As measured, As2GeZn (chalcopyrite, I-42d) has a band gap of 1.15 eV (at Γ).
Q: What does hybrid DFT (HSE06) give for As2GeZn (space group P-4m2, No. 115)?
A: The calculated direct band gap is 0.29 eV.

Task: estimate the hybrid DFT (HSE06) result for Gd3BiO3 (space group C2/m).
Answer: calculated direct band gap 0.96 eV

Task: estimate the r2SCANh result for GeO4W (space group P213, No. 198).
Answer: calculated direct band gap 4.75 eV, calculated fundamental gap including spin–orbit effects 4.60 eV and density 5.50 g/cm^3

Q: What does hybrid DFT (HSE06) give for GeOs2Si2 (space group Pbcn, No. 60)?
A: The calculated direct band gap is 1.42 eV.

Q: What does hybrid DFT (HSE06) give for Cs3F2O6ScSi2 (space group P-3m1, No. 164)?
A: The calculated direct band gap is 5.98 eV.

Q: What does hybrid DFT (HSE06) give for Ba3O26Si4Ta6 (space group P-62m, No. 189)?
A: The calculated direct band gap is 4.65 eV.

Q: What does hybrid DFT (HSE06) give for CdO11V4 (space group C2/m, No. 12)?
A: The calculated direct band gap is 3.65 eV.

Q: What does hybrid DFT (HSE06) give for Ir2Se4Zn (space group Fd-3m, No. 227)?
A: The calculated direct band gap is 1.69 eV.

Task: estimate the hybrid DFT (HSE06) result for O13Ti4V2 (space group C2/c, No. 15).
Answer: calculated direct band gap 2.98 eV

Experiment gives Ge2SSe (alloy, Pnma) a smallest direct gap of 1.38 eV (polarised absorption and photoreflectance).
Q: What does hybrid DFT (HSE06) give for Ge2SSe (space group R3m, No. 160)?
A: The calculated direct band gap is 0.73 eV.

Task: estimate the hybrid DFT (HSE06) result for Al2O4Pd (space group I-42d, No. 122).
Answer: calculated direct band gap 2.90 eV

Q: What does hybrid DFT (HSE06) give for AlF6Ga (space group R-3, No. 148)?
A: The calculated direct band gap is 8.93 eV.

In the lab, O12W3Y2 (Pbcn) shows a density of 4.4 g/cm³.
Q: What does r2SCAN0 give for O12W3Y2 (space group P-1, No. 2)?
A: The calculated direct band gap is 6.88 eV, the density is 5.51 g/cm^3 and the E_hull (compound itself excluded from the hull) is 35 meV atom⁻¹.

Q: What does hybrid DFT (HSE06) give for HgCdTe2 (space group R3m)?
A: The calculated direct band gap is 0.54 eV.

Q: What does HSEsol give for MgTe5Zn4 (space group I-4, No. 82)?
A: The calculated direct band gap is 2.42 eV, the calculated fundamental gap including spin–orbit effects is 2.11 eV, the density is 5.31 g/cm^3 and the E_hull (compound itself excluded from the hull) is 9 meV atom⁻¹.

Task: estimate the hybrid DFT (HSE06) result for Mg2HgCdS4 (space group I-42m).
Answer: calculated direct band gap 2.59 eV, density 4.21 g/cm^3 and E_hull (compound itself excluded from the hull) 14 meV atom⁻¹

Task: estimate the hybrid DFT (HSE06) result for S3Si2 (space group R-3, No. 148).
Answer: calculated direct band gap 3.92 eV

Task: estimate the hybrid DFT (HSE06) result for Ba2O9Re2 (space group Pnma, No. 62).
Answer: calculated direct band gap 3.74 eV and calculated fundamental gap including spin–orbit effects 3.72 eV

As measured, Bi2O3 (β, tetragonal, P-421c) has a band gap of 2.58 eV.
Q: What does r2SCAN+rVV10 give for Bi2O3 (space group Pbca)?
A: The calculated direct band gap is 2.57 eV.

Task: estimate the r2SCANh result for GeSe2Sn (space group P213, No. 198).
Answer: calculated direct band gap 1.69 eV, calculated fundamental gap including spin–orbit effects 1.65 eV, density 5.39 g/cm^3 and E_hull (compound itself excluded from the hull) 53 meV atom⁻¹

Task: estimate the HSE06+D3 result for Ge(TeO3)2 (space group P-3).
Answer: calculated direct band gap 4.04 eV, density 5.25 g/cm^3 and E_hull (compound itself excluded from the hull) 167 meV atom⁻¹

Task: estimate the hybrid DFT (HSE06) result for Br4K6O2 (space group R-3c, No. 167).
Answer: calculated direct band gap 2.39 eV

Task: estimate the hybrid DFT (HSE06) result for Ge3O8Si (space group P32, No. 145).
Answer: calculated direct band gap 5.77 eV and calculated fundamental gap including spin–orbit effects 5.74 eV

Q: What does hybrid DFT (HSE06) give for CsInTe3Zn (space group C2/c, No. 15)?
A: The calculated direct band gap is 2.17 eV.